Computed values

We ran SOGGA on Al3P2Sb (I-4m2) (under biaxial strain of -2% in the (001) plane) and found that its E(ε) − E(0) is 6.333 meV per atom and its average in-plane stress (σ_xx + σ_yy)/2 (tensile > 0) is -2.232 GPa.

We ran PBEsol on Sr2AgAs (Fm-3m) and found that its lowest zone-center optical phonon frequency (negative if imaginary) is 73.42 cm^-1.

We ran PET-OMat-S (machine-learned potential) on Ag2GeTe3 (Imm2) and found that its volume per atom is 32 Å^3/atom.

When C54-titanium disilicide (uniaxial strain ∥ [001]: +2.4%) is calculated with r2SCAN, the volume per atom is 14 Å^3/atom. Measurements on unstrained TiSi2 (Fddd) find a volume of 14.14 Å³/atom (diffraction).